* anatase-type ZrO2 in I41/amd: LDA calculated lowest direct bandgap 4.066 eV [measured: ZrO2 (monoclinic, P21/c): smallest direct gap 5.3 eV (electron energy loss spectroscopy)]
* In<sub>2</sub>Ga<sub>2</sub>B<sub>4</sub>AsP<sub>7</sub> in No. 1, P1-ordered, unlike-pair fraction 32%: GW (G0W0@HSE06) (remark: doubtful: a label or description may not fit the structure that was computed) calculated lowest direct bandgap 1.124 eV
* Lu2Si2O7 in C2/m: BLYP+D3 calculated lowest direct bandgap 4.694 eV [measured: optical gap 7.15 eV (10 K, exciton peak in synchrotron VUV luminescence excitation)]
* LaAlO3 in P21/m: HSE06 calculated lowest direct bandgap 5.913 eV, Voigt–Reuss–Hill shear modulus 62.88 GPa, modulus of elasticity (Hill average) 161.8 GPa, ν<sub>H</sub> 0.286, polycrystalline P-wave velocity 6.436 km s⁻¹, polycrystalline transverse sound velocity 3.523 km s⁻¹ [measured: LaAlO3 (R-3c): band gap 5.6 eV (single crystal, optical measurement)]